DFT (PBEsol) gives MnSiN₂ (Pna2₁) (+2.4% biaxial strain in the (001) plane) a volume per atom of 10.7 A^3/atom. Experiment gives unstrained MnSiN2 (Pna21) a volume of 10.83 Å³/atom (diffraction).
rev-vdW-DF2 predicts that WTiSeTe₃ (P3m1) has a volume per atom of 25.1 A^3/atom.
LDA (VWN) predicts that CuAuTe₂ (R3̄m) (on the lattice of CuSbTe2) has a theoretical bandgap of 0.00 eV.
vdW-DF predicts that Ti₂Ta₂NbCo₅ (P4/mmm) (-1.5% biaxial strain in the (110) plane) has a density of states within about 0.2 eV of the Fermi energy of 1.310 states/eV per atom and a half-trace of the in-plane stress tensor (compression negative) of -2.701 GPa.
DFT (PBEsol) predicts that Li4NbO4 (I4/m) (+3% uniaxial strain along [100]) has a c of 3.244 Å, a crystallographic density Dx of 3.197 g/cm^3, an avg. NN distance rNN of 1.929 Å, a minimum first-shell distance around Nb of 1.937 Å, a largest Nb–ligand distance in the first coordination shell of 1.939 Å and an average transverse strain of -0.993 %.
DFT (r2SCAN) predicts that Si₅C₃Ge₂ (Imm2) (+2% biaxial strain in the (001) plane) has a density of states within about 0.2 eV of the Fermi energy of 0.083 states/eV per atom and a half-trace of the in-plane stress tensor (compression negative) of 4.229 GPa.
rigid-ion Morse (force field) predicts that SnGeO₄ (P2₁/c) (+1% biaxial strain in the (001) plane) has a volume per atom of 10.8 A^3/atom.
DFT (PBE) gives beta-Sn3N4 (P63/m) (-3% biaxial strain in the (0001) plane) an energy relative to the unstrained structure of 19.75 meV per atom and a half-trace of the in-plane stress tensor (compression negative) of -6.144 GPa.
EAM (force field) gives FeCoPtNi (Pmmm) (remark: without LO-TO splitting) a top zone-centre optical mode of 278 cm-1.
PBE+D3(BJ) gives WVAs2Cl2 (P-6m2) (at 2 GPa) a density of states within about 0.2 eV of the Fermi energy of 0.602 states/eV per atom.
DFT (PBE) predicts that a sheet of MoReS3Se (-0.5% biaxial strain in its plane) has a density of states within about 0.2 eV of the Fermi energy of 0.532 states/eV per atom, an energy relative to the unstrained structure of 0.466 meV per atom and an average in-plane stress (tensile positive) of -0.511 N/m.
DFT (r2SCAN) gives PdPt₃Ni₄Si₈ (Pm) a density of states within about 0.4 eV of the Fermi energy of 0.265 states/eV per atom.
DFT (PBE) gives FeRuCo3Ni3 (P-4m2) (+2% uniaxial strain along [100]) a magnetization M of 1.30 μ_B/atom.
DFT (PBEsol) gives NiFe (Pmmm) a magnetization M of 1.58 μ_B/atom. In experiments on Fe0.5Ni0.5 (alloy, Fm-3m), the saturation moment per atom is 1.56 μB (single crystal, 300 K, disordered, volume magnetization).
GFN1-xTB (tight binding) predicts that V2C (Fd-3m) (remark: without LO-TO splitting) has a top zone-centre optical mode of 502 cm-1.
optB86b-vdW predicts that AlGaN₂ (R3̄m) has a theoretical direct band gap of 2.852 eV.